Computed values

Measurements on unstrained Ca2V2O7 (P-1) find a band gap of 2.67 eV (powder, UV-visible absorption edge).
Task: estimate the r²SCAN result for Ca2V2O7 (P-1) (-1% biaxial strain in the (001) plane).
Answer: computed direct gap Eg,dir 3.312 eV

Task: estimate the DD-RSH-CAM result for tetragonal Cs3RbN6I2 (P4).
Answer: computed direct gap Eg,dir 7.005 eV